Boltzmann equation in r2SCAN gives GeSe2 (Fdd2) a r2SCAN BTE coherent share of κ_lat at room temperature of 33.39 %, a r2SCAN Boltzmann-transport lattice thermal conductivity anisotropy (highest/lowest direction) at room temperature of 2.27, a lattice contribution to the thermal conductivity along the least conducting axis at room temperature, calculated by solving the BTE with the r²SCAN functional of 0.25 W m⁻¹ K⁻¹, an average phonon broadening relative to mode frequency at room temperature from the BTE with the r2SCAN functional of 4.62 % and a lattice thermal conductivity (κ_xx + κ_yy + κ_zz)/3 at room temperature (r2SCAN, BTE) of 0.42 W m⁻¹ K⁻¹.
Boltzmann equation in r2SCAN predicts that Ga4GeSb2Te (I-42m) has a r2SCAN BTE coherent share of κ_lat at room temperature of 0.77 %, a lattice thermal conductivity anisotropy κ_max/κ_min at room temperature (r2SCAN) of 1.08, a smallest principal value of the lattice thermal conductivity tensor at room temperature calculated with the r²SCAN functional of 12.35 W m⁻¹ K⁻¹, an average frequency-normalised phonon broadening at room temperature at the r2SCAN level of 0.7 % and a lattice thermal conductivity (κ_xx + κ_yy + κ_zz)/3 at room temperature (r2SCAN, BTE) of 12.99 W m⁻¹ K⁻¹.
Boltzmann equation in r2SCAN predicts that YZnAsO (P4/nmm) has a r2SCAN BTE coherent share of κ_lat at room temperature of 3.00 %, a r2SCAN Boltzmann-transport lattice thermal conductivity anisotropy (highest/lowest direction) at room temperature of 2.17, a lattice contribution to the thermal conductivity along the least conducting axis at room temperature, calculated by solving the BTE with the r²SCAN functional of 3.02 W m⁻¹ K⁻¹, an average phonon broadening relative to mode frequency at room temperature from the BTE with the r2SCAN functional of 2.40 % and an average κ_L (r2SCAN, 300 K) of 5.4 W m⁻¹ K⁻¹.
Boltzmann equation in r2SCAN gives Al2CO (R-3m) a r2SCAN BTE coherent share of κ_lat at room temperature of 2.80 %, a r2SCAN Boltzmann-transport lattice thermal conductivity anisotropy (highest/lowest direction) at room temperature of 1.24, a lattice contribution to the thermal conductivity along the least conducting axis at room temperature, calculated by solving the BTE with the r²SCAN functional of 14.71 W m⁻¹ K⁻¹, an average phonon broadening relative to mode frequency at room temperature from the BTE with the r2SCAN functional of 1.44 % and a lattice thermal conductivity (κ_xx + κ_yy + κ_zz)/3 at room temperature (r2SCAN, BTE) of 15.89 W m⁻¹ K⁻¹.
Boltzmann equation in r2SCAN predicts that BaFe2OS2 (Pmmn) has a r2SCAN BTE coherent share of κ_lat at room temperature of 2.64 % and an average phonon broadening relative to mode frequency at room temperature from the BTE with the r2SCAN functional of 1.88 %.
Boltzmann equation in r2SCAN predicts that CdBe3Te4 (cadmium beryllium telluride) (P-43m) has a r2SCAN BTE coherent share of κ_lat at room temperature of 0.97 %, a r2SCAN Boltzmann-transport lattice thermal conductivity anisotropy (highest/lowest direction) at room temperature of 1.00, a lattice contribution to the thermal conductivity along the least conducting axis at room temperature, calculated by solving the BTE with the r²SCAN functional of 11.05 W m⁻¹ K⁻¹, an average phonon broadening relative to mode frequency at room temperature from the BTE with the r2SCAN functional of 0.88 % and an average κ_L (r2SCAN, 300 K) of 11.0 W m⁻¹ K⁻¹.
Boltzmann equation in r2SCAN+rVV10 gives ZrI2 (zirconium iodide) (R3m) (remark: relaxed again to a volume 9% larger than its try's) a r2SCAN BTE coherent share of κ_lat at room temperature of 0.19 %, a r2SCAN Boltzmann-transport lattice thermal conductivity anisotropy (highest/lowest direction) at room temperature of 10.81, a lattice contribution to the thermal conductivity along the least conducting axis at room temperature, calculated by solving the BTE with the r²SCAN functional of 1.22 W m⁻¹ K⁻¹, an average phonon broadening relative to mode frequency at room temperature from the BTE with the r2SCAN functional of 0.65 % and a lattice thermal conductivity (κ_xx + κ_yy + κ_zz)/3 at room temperature (r2SCAN, BTE) of 9.17 W m⁻¹ K⁻¹.
Boltzmann equation in r2SCAN gives HfSiO4 (I41/amd) a r2SCAN BTE coherent share of κ_lat at room temperature of 2.00 %, a r2SCAN Boltzmann-transport lattice thermal conductivity anisotropy (highest/lowest direction) at room temperature of 1.15, a lattice contribution to the thermal conductivity along the least conducting axis at room temperature, calculated by solving the BTE with the r²SCAN functional of 19.34 W m⁻¹ K⁻¹, an average phonon broadening relative to mode frequency at room temperature from the BTE with the r2SCAN functional of 1.00 % and an average κ_L (r2SCAN, 300 K) of 20.3 W m⁻¹ K⁻¹. Experimentally, it has a thermal conductivity of 11 W/(m K) (polycrystal, 295 K).
Boltzmann equation in r2SCAN gives In2CTe (I-42d) a r2SCAN BTE coherent share of κ_lat at room temperature of 1.29 %, a r2SCAN Boltzmann-transport lattice thermal conductivity anisotropy (highest/lowest direction) at room temperature of 1.04, a lattice contribution to the thermal conductivity along the least conducting axis at room temperature, calculated by solving the BTE with the r²SCAN functional of 7.24 W m⁻¹ K⁻¹, an average frequency-normalised phonon broadening at room temperature at the r2SCAN level of 0.6 % and an average κ_L (r2SCAN, 300 K) of 7.44 W m⁻¹ K⁻¹.
Boltzmann equation in r2SCAN+rVV10 gives orthorhombic InS (Pnnm) a r2SCAN BTE coherent share of κ_lat at room temperature of 2.00 %, a r2SCAN Boltzmann-transport lattice thermal conductivity anisotropy (highest/lowest direction) at room temperature of 2.35, a lattice contribution to the thermal conductivity along the least conducting axis at room temperature, calculated by solving the BTE with the r²SCAN functional of 3.38 W m⁻¹ K⁻¹, an average phonon broadening relative to mode frequency at room temperature from the BTE with the r2SCAN functional of 1.90 % and a lattice thermal conductivity (κ_xx + κ_yy + κ_zz)/3 at room temperature (r2SCAN, BTE) of 5.66 W m⁻¹ K⁻¹.
Boltzmann equation in r2SCAN+rVV10 predicts that W3MoSe8 (P-6m2) has a r2SCAN BTE coherent share of κ_lat at room temperature of 0.16 %, a r2SCAN Boltzmann-transport lattice thermal conductivity anisotropy (highest/lowest direction) at room temperature of 38.45, a lattice contribution to the thermal conductivity along the least conducting axis at room temperature, calculated by solving the BTE with the r²SCAN functional of 1.40 W m⁻¹ K⁻¹, an average phonon broadening relative to mode frequency at room temperature from the BTE with the r2SCAN functional of 0.23 % and a mean phonon thermal conductivity κ_ph at room temperature calculated using r2SCAN with van der Waals corrections of 36.42 W m⁻¹ K⁻¹.
Boltzmann equation in r2SCAN+rVV10 predicts that IrSbSe4 (C2/m) has a r2SCAN BTE coherent share of κ_lat at room temperature of 0.36 %, a r2SCAN Boltzmann-transport lattice thermal conductivity anisotropy (highest/lowest direction) at room temperature of 16.67, a vdW-corrected r2SCAN phonon thermal conductivity κ_ph in the direction of poorest heat conduction at room temperature of 1.548 W m⁻¹ K⁻¹, a mode-averaged phonon linewidth normalized by frequency at room temperature in r2SCAN with van der Waals corrections of 0.5 % and a lattice thermal conductivity (κ_xx + κ_yy + κ_zz)/3 at room temperature (r2SCAN, BTE) of 16.95 W m⁻¹ K⁻¹.
Boltzmann equation in r2SCAN gives MgCr2O4 (magnesium chromium oxide) (Fd-3m) a r2SCAN BTE coherent share of κ_lat at room temperature of 1.00 % and an average frequency-normalised phonon broadening at room temperature at the r2SCAN level of 0.5 %.
Boltzmann equation in r2SCAN+rVV10 predicts that chalcopyrite BeSnAs2 (I-42d) has a r2SCAN BTE coherent share of κ_lat at room temperature of 0.46 %, a r2SCAN Boltzmann-transport lattice thermal conductivity anisotropy (highest/lowest direction) at room temperature of 1.14, a lattice contribution to the thermal conductivity along the least conducting axis at room temperature, calculated by solving the BTE with the r²SCAN functional of 22.99 W m⁻¹ K⁻¹, an average phonon broadening relative to mode frequency at room temperature from the BTE with the r2SCAN functional of 0.28 %, a lattice thermal conductivity (κ_xx + κ_yy + κ_zz)/3 at room temperature (r2SCAN, BTE) of 25.18 W m⁻¹ K⁻¹ and an average lattice thermal conductivity at room temperature for a grain size of 20 nm (r2SCAN+rVV10) of 3.84 W m⁻¹ K⁻¹.
Boltzmann equation in r2SCAN gives CaGa2Te4 (Cccm) a r2SCAN BTE coherent share of κ_lat at room temperature of 9.09 %, a r2SCAN Boltzmann-transport lattice thermal conductivity anisotropy (highest/lowest direction) at room temperature of 2.31, a lattice contribution to the thermal conductivity along the least conducting axis at room temperature, calculated by solving the BTE with the r²SCAN functional of 0.81 W m⁻¹ K⁻¹, an average frequency-normalised phonon broadening at room temperature at the r2SCAN level of 3.1 % and an average κ_L (r2SCAN, 300 K) of 1.18 W m⁻¹ K⁻¹.
Boltzmann equation in r2SCAN predicts that delafossite AgTmO2 has a r2SCAN BTE coherent share of κ_lat at room temperature of 0.72 %, a r2SCAN Boltzmann-transport lattice thermal conductivity anisotropy (highest/lowest direction) at room temperature of 1.19, a lattice contribution to the thermal conductivity along the least conducting axis at room temperature, calculated by solving the BTE with the r²SCAN functional of 12.53 W m⁻¹ K⁻¹, an average phonon broadening relative to mode frequency at room temperature from the BTE with the r2SCAN functional of 2.11 % and an average κ_L (r2SCAN, 300 K) of 13.3 W m⁻¹ K⁻¹.
Boltzmann equation in r2SCAN+rVV10 gives In2AgAsTe2 (I-4m2) a r2SCAN BTE coherent share of κ_lat at room temperature of 4.00 %, a maximum-to-minimum directional phonon thermal conductivity ratio at room temperature from vdW-corrected r²SCAN of 1.8, a vdW-corrected r2SCAN phonon thermal conductivity κ_ph in the direction of poorest heat conduction at room temperature of 1.28 W m⁻¹ K⁻¹, a mode-averaged phonon linewidth normalized by frequency at room temperature in r2SCAN with van der Waals corrections of 4.7 % and a lattice thermal conductivity (κ_xx + κ_yy + κ_zz)/3 at room temperature (r2SCAN, BTE) of 1.97 W m⁻¹ K⁻¹.
Boltzmann equation in r2SCAN predicts that Li2PdO2 (Immm) has a r2SCAN BTE coherent share of κ_lat at room temperature of 1.04 %, a lattice thermal conductivity anisotropy κ_max/κ_min at room temperature (r2SCAN) of 2.8, a smallest principal value of the lattice thermal conductivity tensor at room temperature calculated with the r²SCAN functional of 13.34 W m⁻¹ K⁻¹, an average frequency-normalised phonon broadening at room temperature at the r2SCAN level of 1.8 % and a lattice thermal conductivity (κ_xx + κ_yy + κ_zz)/3 at room temperature (r2SCAN, BTE) of 22.47 W m⁻¹ K⁻¹.
Boltzmann equation in r2SCAN gives CuPt-type GaInP2 a r2SCAN BTE coherent share of κ_lat at room temperature of 0.00 %, a lattice thermal conductivity anisotropy κ_max/κ_min at room temperature (r2SCAN) of 1.08, a smallest principal value of the lattice thermal conductivity tensor at room temperature calculated with the r²SCAN functional of 42.45 W m⁻¹ K⁻¹, an average frequency-normalised phonon broadening at room temperature at the r2SCAN level of 0.5 % and a lattice thermal conductivity (κ_xx + κ_yy + κ_zz)/3 at room temperature (r2SCAN, BTE) of 44.64 W m⁻¹ K⁻¹.
Boltzmann equation in r2SCAN predicts that SrGd2O4 (strontium gadolinium oxide) (Pnma) has a r2SCAN BTE coherent share of κ_lat at room temperature of 14.63 % and an average phonon broadening relative to mode frequency at room temperature from the BTE with the r2SCAN functional of 3.48 %.
Boltzmann equation in r2SCAN predicts that Ca2Mn3O8 (calcium manganese oxide) (C2/m) has a r2SCAN BTE coherent share of κ_lat at room temperature of 2.12 % and an average phonon broadening relative to mode frequency at room temperature from the BTE with the r2SCAN functional of 0.89 %.
Boltzmann equation in r2SCAN predicts that InAsO3 (R3m) has a r2SCAN BTE coherent share of κ_lat at room temperature of 2.03 %, a r2SCAN Boltzmann-transport lattice thermal conductivity anisotropy (highest/lowest direction) at room temperature of 1.16, a lattice contribution to the thermal conductivity along the least conducting axis at room temperature, calculated by solving the BTE with the r²SCAN functional of 6.27 W m⁻¹ K⁻¹, an average phonon broadening relative to mode frequency at room temperature from the BTE with the r2SCAN functional of 3.42 % and an average κ_L (r2SCAN, 300 K) of 6.92 W m⁻¹ K⁻¹.
Boltzmann equation in r2SCAN gives Mg2K2Si2O7 (P-31m) a r2SCAN BTE coherent share of κ_lat at room temperature of 6.46 %, a r2SCAN Boltzmann-transport lattice thermal conductivity anisotropy (highest/lowest direction) at room temperature of 1.48, a lattice contribution to the thermal conductivity along the least conducting axis at room temperature, calculated by solving the BTE with the r²SCAN functional of 6.01 W m⁻¹ K⁻¹, an average phonon broadening relative to mode frequency at room temperature from the BTE with the r2SCAN functional of 1.56 % and a lattice thermal conductivity (κ_xx + κ_yy + κ_zz)/3 at room temperature (r2SCAN, BTE) of 6.97 W m⁻¹ K⁻¹.
Boltzmann equation in r2SCAN predicts that SrGeSe2 (Pmc21) has a r2SCAN BTE coherent share of κ_lat at room temperature of 6.75 %, a r2SCAN Boltzmann-transport lattice thermal conductivity anisotropy (highest/lowest direction) at room temperature of 1.98, a lattice contribution to the thermal conductivity along the least conducting axis at room temperature, calculated by solving the BTE with the r²SCAN functional of 1.27 W m⁻¹ K⁻¹, an average phonon broadening relative to mode frequency at room temperature from the BTE with the r2SCAN functional of 2.31 % and an average κ_L (r2SCAN, 300 K) of 1.88 W m⁻¹ K⁻¹.
Boltzmann equation in r2SCAN gives Sr2LuBiO6 (P21/c) a r2SCAN BTE coherent share of κ_lat at room temperature of 11.31 %, a r2SCAN Boltzmann-transport lattice thermal conductivity anisotropy (highest/lowest direction) at room temperature of 1.08, a lattice contribution to the thermal conductivity along the least conducting axis at room temperature, calculated by solving the BTE with the r²SCAN functional of 3.69 W m⁻¹ K⁻¹, an average phonon broadening relative to mode frequency at room temperature from the BTE with the r2SCAN functional of 2.90 % and an average κ_L (r2SCAN, 300 K) of 3.81 W m⁻¹ K⁻¹.
Boltzmann equation in r2SCAN predicts that ZnCuAgSiTe4 (I-4) has a r2SCAN BTE coherent share of κ_lat at room temperature of 2.78 %, a r2SCAN Boltzmann-transport lattice thermal conductivity anisotropy (highest/lowest direction) at room temperature of 1.22, a lattice contribution to the thermal conductivity along the least conducting axis at room temperature, calculated by solving the BTE with the r²SCAN functional of 2.46 W m⁻¹ K⁻¹, an average frequency-normalised phonon broadening at room temperature at the r2SCAN level of 1.9 % and a lattice thermal conductivity (κ_xx + κ_yy + κ_zz)/3 at room temperature (r2SCAN, BTE) of 2.83 W m⁻¹ K⁻¹.
Boltzmann equation in r2SCAN+rVV10 gives AgZnGaSe3 (silver zinc gallium selenide) (Cm) a r2SCAN BTE coherent share of κ_lat at room temperature of 5.62 %, a r2SCAN Boltzmann-transport lattice thermal conductivity anisotropy (highest/lowest direction) at room temperature of 1.59, a lattice contribution to the thermal conductivity along the least conducting axis at room temperature, calculated by solving the BTE with the r²SCAN functional of 1.47 W m⁻¹ K⁻¹, an average phonon broadening relative to mode frequency at room temperature from the BTE with the r2SCAN functional of 3.37 % and a lattice thermal conductivity (κ_xx + κ_yy + κ_zz)/3 at room temperature (r2SCAN, BTE) of 1.84 W m⁻¹ K⁻¹.
Boltzmann equation in r2SCAN gives ilmenite NaSbO3 (R-3) a r2SCAN BTE coherent share of κ_lat at room temperature of 2.27 %, a r2SCAN Boltzmann-transport lattice thermal conductivity anisotropy (highest/lowest direction) at room temperature of 3.82, a lattice contribution to the thermal conductivity along the least conducting axis at room temperature, calculated by solving the BTE with the r²SCAN functional of 3.14 W m⁻¹ K⁻¹, an average phonon broadening relative to mode frequency at room temperature from the BTE with the r2SCAN functional of 1.34 % and an average κ_L (r2SCAN, 300 K) of 9.04 W m⁻¹ K⁻¹.
Boltzmann equation in r2SCAN gives BaZn2O3 (barium zinc oxide) (Immm) a r2SCAN BTE coherent share of κ_lat at room temperature of 9.90 %, a r2SCAN Boltzmann-transport lattice thermal conductivity anisotropy (highest/lowest direction) at room temperature of 1.10, a smallest principal value of the lattice thermal conductivity tensor at room temperature calculated with the r²SCAN functional of 3.90 W m⁻¹ K⁻¹, an average phonon broadening relative to mode frequency at room temperature from the BTE with the r2SCAN functional of 4.78 % and a lattice thermal conductivity (κ_xx + κ_yy + κ_zz)/3 at room temperature (r2SCAN, BTE) of 4.07 W m⁻¹ K⁻¹.
Boltzmann equation in r2SCAN gives Ba3Mn2O8 (barium manganese oxide) (R-3m) a r2SCAN BTE coherent share of κ_lat at room temperature of 25.61 % and an average phonon broadening relative to mode frequency at room temperature from the BTE with the r2SCAN functional of 6.51 %.
Boltzmann equation in r2SCAN predicts that RuAsTe (P21/c) has a r2SCAN BTE coherent share of κ_lat at room temperature of 0.46 %, a r2SCAN Boltzmann-transport lattice thermal conductivity anisotropy (highest/lowest direction) at room temperature of 1.18, a lattice contribution to the thermal conductivity along the least conducting axis at room temperature, calculated by solving the BTE with the r²SCAN functional of 20.12 W m⁻¹ K⁻¹, an average phonon broadening relative to mode frequency at room temperature from the BTE with the r2SCAN functional of 0.20 % and an average κ_L (r2SCAN, 300 K) of 22.2 W m⁻¹ K⁻¹.
Boltzmann equation in r2SCAN+rVV10 predicts that Ga2SiTe (I-42d) has a r2SCAN BTE coherent share of κ_lat at room temperature of 0.82 %, a r2SCAN Boltzmann-transport lattice thermal conductivity anisotropy (highest/lowest direction) at room temperature of 1.15, a lattice contribution to the thermal conductivity along the least conducting axis at room temperature, calculated by solving the BTE with the r²SCAN functional of 11.12 W m⁻¹ K⁻¹, an average phonon broadening relative to mode frequency at room temperature from the BTE with the r2SCAN functional of 0.59 % and a mean phonon thermal conductivity κ_ph at room temperature calculated using r2SCAN with van der Waals corrections of 12.2 W m⁻¹ K⁻¹.